{"formula": "hexagonal iron monosilicide", "sg": "P6₃/mmc, #194", "xc": "SevenNet-l3i5 (machine-learned potential)", "formation energy per atom [eV/atom]": -0.41, "observed": "FeSi (P213): formation enthalpy = -78 kJ/mol"}
{"formula": "Ti2SiO6", "sg": "C2", "xc": "DFT (PBEsol)", "static dielectric constant ε0": 6.6}
{"formula": "δ-dinickel silicide", "case": "neutral V_Si, 24-atom supercell, Ni-rich conditions", "xc": "MS2", "remark": "doubtful: it includes the strain energy of another functional's geometry", "formation energy E_f [eV]": 0.97}
{"formula": "(100) monoclinic Co₂Cu surface", "sg": "C2/m, #12", "case": "9.0 Å thick film", "xc": "DFT-LDA", "electron work function [eV]": 4.66}
{"formula": "(001) α-lead difluoride surface", "case": "11.7 Å thick film", "xc": "DFT (PBE)", "electron affinity [eV]": 2.15}
{"formula": "Ag2BiO3", "sg": "Pc", "case": "neutral Ag vacancy (site 1 of 4), 24-atom cell", "xc": "DFT (PBE)", "computed widest DOS gap near the Fermi level EF [eV]": 0.860, "computed ε(lowest unoccupied) − ε(highest occupied) [eV]": 0.000, "observed": "undoped Ag2BiO3 (orthorhombic Pnn2): band gap = 1.25 eV (ceramic, spectroscopic ellipsometry)"}
{"formula": "(0001) rh-indium sesquioxide surface", "case": "7.3 Å thick film", "xc": "SevenNet-0+D3(BJ) (machine-learned potential)", "γ_surf [J m⁻²]": 1.23}
{"formula": "monoclinic ZrMoSe₂Te₂", "sg": "Pm, #6", "case": "neutral Se_Te (3-fold site), supercell size: 24 atoms, reference: pure elements", "xc": "rSCAN", "remark": "doubtful: it includes the strain energy of another functional's geometry", "formation energy E_f [eV]": -0.70}
{"formula": "omega-tungsten diboride", "case": "C_B (site 3 of 3), substitution level 1/32", "xc": "r2SCAN meta-GGA", "ΔE_sub [eV]": 3.13}
{"formula": "K4Ta2Sb2O11N", "sg": "Amm2", "case": "close pair", "xc": "r2SCAN meta-GGA", "remark": "doubtful: it includes the strain energy of another functional's geometry", "E_int of the pair (< 0 for attraction) [eV]": -0.663}
{"formula": "(001) orthorhombic Pd₂Ni₃ surface", "sg": "Immm, #71", "case": "13.3 Å thick film", "xc": "DFT (PBEsol)", "γ_surf [J m⁻²]": 1.93}
{"formula": "(11-20) trigonal ordered Ga₀.₅Al₀.₅Sb surface", "sg": "P3m1, #156", "case": "8.7 Å thick film", "xc": "DFT (PBEsol)", "γ_surf [J m⁻²]": 0.53}